[PBE+U] EuPt8NiAl2 [I41/amd]: lattice constant a = 10.87 Å, lattice constant c = 6.795 Å
[MACE-MPA-0+D3(BJ) (machine-learned potential)] LuO7Si2Y [C2], under uniaxial strain of +1% in the [001] direction: energy relative to the unstrained cell = 0.516 meV/atom, uniaxial stress, positive in tension = 1.299 GPa
[PET-OMat-S (machine-learned potential)] Si5GeP8 [Pm]: formation energy = 0.0 eV/atom
[DFT-PBE] cubic barium zirconate [Pm-3m], 8 GPa, initial space group Amm2 (remark: doubtful: it includes the strain energy of another functional's geometry): enthalpy relative to the Pm-3m structure = -0.01 meV/atom
[DFT (LDA)] CNNbTa [Pmm2]: density of states within about 0.2 eV of the Fermi level = 0.551 states/eV per atom, mean Fermi velocity = 3.655 10⁵ m/s
[PET-OMat-S (machine-learned potential)] rock-salt indium nitride [Fm-3m], constrained to the ZrN lattice (remark: without LO-TO splitting): highest zone-center phonon = 325 cm-1 [lab value: InN (F-43m): highest zone-centre phonon = 457 cm⁻¹ (film, Raman scattering)]
[DFT-PBEsol] zinc-blende beryllium selenide [F-43m]: static dielectric constant = 8
[SCAN] K2CaC2O6 [R-3m], -1.5% biaxial strain in the (0001) plane (remark: doubtful): hole mass (harmonic mean over directions) = 2.164 m_e
[DFT (r2SCAN)] Al4As2PSb [P3m1] (remark: without LO-TO splitting): highest zone-center phonon = 437 cm-1
[PBE+D3(BJ)] SnPtS4 [P3m1]: hole mass (harmonic mean over directions) = 1.071 m_e, shear modulus (Hill average) = 26.83 GPa, Young's modulus (Hill average) = 66.86 GPa, elastic constant C11 = 157.5 GPa, elastic constant C12 = 46.13 GPa, elastic constant C13 = 18.06 GPa
[PBE0@PBE] AgBF4 [Cmcm]: theoretical smallest direct gap = 6.248 eV
[PET-OMat-S (machine-learned potential)] BiGa5Sb4 [Cm]: lowest optical phonon at the zone centre (negative if imaginary) = 27.75 cm⁻¹
[rev-vdW-DF2] AlBP2 [C2/m], -1% uniaxial strain along [010]: density of states within about 0.4 eV of the Fermi level = 0.088 states/eV per atom, energy relative to the unstrained cell = 1.189 meV/atom, uniaxial stress, positive in tension = -2.457 GPa
[DFT-PBEsol] bismuth sulfide (Bi2S3), 2D sheet, both in-plane lattice constants changed by +1%: theoretical smallest direct gap = 1.375 eV
[DFT-PBEsol] K3O8Ta [I-42m], ε_biax = -0.75% in the (001) plane: lowest optical phonon at the zone centre (negative if imaginary) = 25.81 cm⁻¹, mean electronic relative permittivity = 2.755, long-wavelength refractive index (mean over directions) = 1.660, birefringence (extraordinary less ordinary index) = 0.011
[DFT (r2SCAN)] NbC [P63/mmc], on the lattice of NbN: density of states within about 0.2 eV of the Fermi level = 0.542 states/eV per atom, mean Fermi velocity = 4.359 10⁵ m/s